- titanium mercury oxide (Ti3HgO) (Pm-3m): PBEsol volume per atom 14.0 Å3/atom
- Bi(OH)2F (P2_1/m): HSE06 volume per atom 10.8 Å3/atom
- PbGd4O4Br (P4_2/mmc): r2SCAN+rVV10 volume per atom 19.9 Å3/atom
- magnesium nickel oxide (Mg3NiO4) (P4/mmm): r2SCAN+U volume per atom 9.3 Å3/atom
- Ca-Au-Zn compound CaAu4Zn2 (I4/mmm): r2SCAN volume per atom 18.2 Å3/atom
- SnSi3S8 (P1): r2SCAN+rVV10 volume per atom 23.1 Å3/atom
- PbMgBr4 (P2/c): r2SCAN+rVV10 volume per atom 29.7 Å3/atom
- cesium nickel chloride (CsNiCl3) (P6_3/mmc): r2SCAN+U+rVV10 volume per atom 25.9 Å3/atom; vs experiment: volume = 25.93 Å³/atom (100 K, diffraction)
- anatase HfO2 (I41/amd): PBE volume per atom 14.3 Å3/atom; vs experiment: HfO2 (P21/c): volume = 11.53 Å³/atom (diffraction)
- barium iridium antimonide (BaIrSb) (I4_1md), without spin polarization: r2SCAN volume per atom 28.5 Å3/atom
- C10H10O4S2 (P-1): r2SCAN+D4 volume per atom 10.6 Å3/atom; vs experiment: volume = 10.29 Å³/atom (296 K, diffraction)
- cesium indium oxide (CsInO2) (I-42d): PBE volume per atom 21.9 Å3/atom
- SnP2S6 (P312): HSE06+D3 volume per atom 21.8 Å3/atom
- TaOsIr (Pnma): PBE volume per atom 15.5 Å3/atom
- LiMnCrF6 (R3): PBE volume per atom 12.4 Å3/atom
- Li2MoN2 (P-3m1): HSE06 volume per atom 8.7 Å3/atom
- Re3Se2Br5 (R3): r2SCAN+rVV10 volume per atom 29.7 Å3/atom
- RbNaF2 (P4/mmm): r2SCAN volume per atom 18.1 Å3/atom
- cesium aluminum fluoride (Cs4Al3F13) (P4/mmm): r2SCAN volume per atom 15.9 Å3/atom
- Cu2MnAl Heusler alloy: r2SCAN volume per atom 12.9 Å3/atom; vs experiment: volume = 13.17 Å³/atom (diffraction)
- K-Au compound KAu2 (I4/mmm): PBE volume per atom 28.3 Å3/atom; vs experiment: KAu2 (P63/mmc): volume = 22.34 Å³/atom (diffraction)
- CaLu2O4 (P2/m): r2SCANh volume per atom 14.9 Å3/atom; vs experiment: CaLu2O4 (Pnma): volume = 13.29 Å³/atom (diffraction)
- Ba2Ni5Ge4 (C2/m): r2SCAN volume per atom 19.2 Å3/atom
- HfZr2Te3S2 (R-3m), without spin polarization: r2SCAN+rVV10 volume per atom 25.5 Å3/atom
- rubidium potassium oxide (Rb5KO3) (Amm2): r2SCAN volume per atom 22.9 Å3/atom
- AgLaOS (P4/nmm): PBE volume per atom 19.0 Å3/atom; vs experiment: volume = 18.53 Å³/atom (diffraction)
- sodium magnesium manganese telluride (NaMgMn2Te4) (I-4): PBE volume per atom 34.1 Å3/atom
- barium copper palladium oxide (Ba3CuPdO5) (Cmmm): r2SCAN volume per atom 17.8 Å3/atom
- Bi2SeS2 (P3m1): r2SCAN+D4 volume per atom 27.7 Å3/atom
- Ca3Lu2Ge3O12 garnet: r2SCANh volume per atom 12.8 Å3/atom
- cesium manganese bromide (Cs3MnBr5) (I4/mcm): PBE volume per atom 42.5 Å3/atom; vs experiment: volume = 39.83 Å³/atom (diffraction)
- In2GeTe4 (R-3m): r2SCAN+rVV10 volume per atom 30.1 Å3/atom